1. Ag₂Li₃F₆ (#1): r2SCAN largest atomic moment 0.41 μB, magnetisation 0.00 T, lead of parallel spins over the best other order -3 meV per magnetic atom
2. Pt₄Ni₂Co₃V₃ (#119): r2SCAN largest atomic moment 1.94 μB, magnetisation 0.37 T, size of the spin polarisation at Fermi level 55 %, lead of parallel spins over the best other order 21.5 meV per magnetic atom
3. 3R-silver nickelate: r2SCAN (remark: the magnetic order is undecided) largest atomic moment 0.98 μB, magnetisation 0.26 T, size of the spin polarisation at Fermi level 100 %, lead of parallel spins over the best other order 1 meV per magnetic atom [observed: AgNiO2 (2H hexagonal, charge-ordered sqrt3 x sqrt3 cell, P6322): ordered moment = 1.522 μB (for Ni, 4 K, neutron powder diffraction)]
4. Nb₂EuSrO₆ (#65): r2SCAN (remark: the magnetic order is undecided) largest atomic moment 6.77 μB, magnetisation 0.62 T, size of the spin polarisation at Fermi level 10 %, lead of parallel spins over the best other order 2 meV per magnetic atom
5. europium(II) iodide (#62): r²SCAN+rVV10 largest atomic moment 6.94 μB, magnetisation 0.67 T, lead of parallel spins over the best other order 1 meV per magnetic atom
6. IrNi₃GdB (#191): r2SCAN (remark: the magnetic order is undecided) largest atomic moment 7.04 μB, magnetisation 0.97 T, size of the spin polarisation at Fermi level 32 %, lead of parallel spins over the best other order 0.0 meV per magnetic atom
7. ThMn2AlGe (I4mm): r2SCAN largest atomic moment 3.64 μB, magnetisation 0.00 T, size of the spin polarisation at Fermi level 0.0 %, lead of parallel spins over the best other order -48 meV per magnetic atom
8. MgMnO2 (R-3m): PBE largest atomic moment 4.05 μB, magnetisation 0.00 T, lead of parallel spins over the best other order -110 meV per magnetic atom
9. HfTiAs (Pnma): r2SCAN (remark: the magnetic order is undecided) largest atomic moment 0.16 μB, magnetisation 0.05 T, size of the spin polarisation at Fermi level 40 %, lead of parallel spins over the best other order 0.0 meV per magnetic atom
10. Cr₂TlF₅ (#71): r²SCAN+U largest atomic moment 3.00 μB, magnetisation 0.00 T, lead of parallel spins over the best other order -52 meV per magnetic atom
11. copper(II) fluoride (#61): r2SCAN largest atomic moment 0.74 μB, magnetisation 0.00 T, lead of parallel spins over the best other order -23 meV per magnetic atom [observed: CuF2 (P21/c): ordered moment = 0.75 μB (for Cu, at 1.9 K, by neutron diffraction, on a powder)]
12. Cu₅Co₂La₄Si₈ (#111): r2SCAN largest atomic moment 1.49 μB, magnetisation 0.01 T, size of the spin polarisation at Fermi level 5 %, lead of parallel spins over the best other order -2 meV per magnetic atom